Computed values

TiP-type ZrAs / DFT-LDA / average volume per atom: 19.6 Å^3/atom [measured: volume 20.16 Å³/atom (diffraction)]
FeTaF6 (space group #225), uniaxially strained by +1% along [001] / r²SCAN / average volume per atom: 16.3 Å^3/atom
ScInAl2N4 (space group #12) / r²SCAN / average volume per atom: 10.1 Å^3/atom
MgTlO6I (space group #149) / r²SCAN / average volume per atom: 12.1 Å^3/atom
ordered HfIn0.5Al0.5 (space group #119) / mBEEF / average volume per atom: 19.9 Å^3/atom
rock salt GaN, ε_biax = +4.5% in the (110) plane / GGA-PBEsol / average volume per atom: 10.1 Å^3/atom [measured: unstrained GaN (P63mc): volume 11.52 Å³/atom (diffraction)]
Sr2Pt2Sn (space group #71) / GGA-PBEsol / average volume per atom: 24.4 Å^3/atom
NaLiAl2O4 (space group #166), SL with (m, n) = (2, 2) / r²SCAN / average volume per atom: 8.7 Å^3/atom
Cs2PdH4 (space group P42/mnm), +2.4% uniaxial strain along [001] / PET-OMAD-S (machine-learned potential) / average volume per atom: 23.5 Å^3/atom
KYTe2 (space group #160) / GGA-PBEsol / average volume per atom: 34.6 Å^3/atom
Li4Sr3Ge2N6 (space group #12) / HSE / average volume per atom: 12.8 Å^3/atom [measured: volume 12.94 Å³/atom (diffraction)]
Sc2O2ClBr (space group #99) / MACE-MPA-0 (machine-learned potential) / average volume per atom: 19.1 Å^3/atom